Benchmark for filled skutterudite CeFe4P12

Lattice constant a: calculated: HSE06 7.731 Å; LAK 7.828 Å; HSEsol 7.666 Å; PBE 7.787 Å; LDA 7.67 Å; r²SCAN 7.757 Å; PBEsol 7.703 Å; RPBE 7.833 Å; r2SCAN+D3 7.72 Å; r2SCAN+rVV10 7.745 Å; PBE+D3 7.698 Å; PBE0 7.724 Å; r2SCANh 7.739 Å; vdW-DF2 8.056 Å | expt.: 7.792 Å (filled skutterudite, X-ray diffraction); 7.792 Å (filled skutterudite, cubic, single crystal, 297 K, X-ray azimuthal scan of 002 reflection); 7.791 Å (single crystal, 300 K, synchrotron X-ray azimuthal scan); 7.786 Å (filled skutterudite, cubic, single crystal, 150 K, synchrotron X-ray azimuthal scan of 002 reflection at 7161.2 eV)
Bulk modulus: calculated: revPBE 154 GPa; r2SCANh 166 GPa; PBE0 165 GPa; vdW-DF2 115 GPa; PBE+U 154 GPa; OFR2 166 GPa; PBE 160 GPa; vdW-DF-cx 171 GPa; HSE06+D3 181 GPa; B3LYP 144 GPa; HSE06 162 GPa; r²SCAN 169 GPa; PBEsol 178 GPa; LDA 186 GPa | expt.: 162 GPa (filled skutterudite, high-pressure X-ray diffraction)
Band gap: calculated: rev-vdW-DF2 0.46 eV; CAM-B3LYP, on the r2SCAN structure 3.44 eV; PBE 0.45 eV; revPBE 0.44 eV; DD-RSH-CAM with spin-orbit coupling, on the r2SCAN structure 0.93 eV; LAK 0.00 eV; r2SCAN-L 0.45 eV; B3LYP, on the r2SCAN structure 1.53 eV; optB86b-vdW 0.45 eV; AM05 0.45 eV; r²SCAN 0.55 eV; HSE06 with spin-orbit coupling, on the r2SCAN structure 1.08 eV; PBEsol 0.46 eV; HSE06 1.16 eV | expt.: 0.23 eV (optical gap, filled skutterudite, optical); 0.1 eV (filled skutterudite, NMR); 0.13 eV (filled skutterudite, single crystal, fit to activated behaviour); 0.15 eV (optical spectroscopy)